| Compound | Symmetry | Theory | E$_f$ [eV per atom] | lab value |
|---|---|---|---|---|
| PrNbO4 | C2/c | HSE | -3.22 | - |
| InMo$_3$Te$_3$ | P6$_3$/m | r2SCAN+rVV10 | -0.28 | - |
| cotunnite HfO$_2$ | Pnma | r²SCAN | -3.69 | HfO2 (monoclinic, P21/c): formation enthalpy -1144.7 kJ/mol (298 K) |
| orthorhombic Cu$_3$AsS$_4$ | - | r²SCAN | -0.28 | formation enthalpy -172.2 kJ/mol (powder, 298 K, EMF) |
| Tb$_4$Bi$_3$Te | I4/mmm | r2SCAN+rVV10 | -1.29 | - |
| Ba$_{24}$Sn$_7$SiO$_{40}$ | I-4m2 | HSE | -2.41 | - |
| BaBi$_2$S$_4$ | P-6 | r2SCAN+rVV10 | -1.08 | - |
| Zn$_3$CrN$_4$ | Pmn2$_1$ | r²SCAN | -0.27 | - |
| BaY$_2$ZnO$_5$ | Pnma | r2SCAN+rVV10 | -3.23 | - |
| Ca$_4$Ir$_8$P$_7$ | P2$_1$/m | r²SCAN | -1.00 | - |
| 2H delafossite CuAlO$_2$ | - | r2SCAN+U+rVV10 | -2.35 | - |
| MnP-type PtGe | Pnma | r²SCAN | -0.48 | formation enthalpy -91 kJ/mol (by direct synthesis calorimetry) |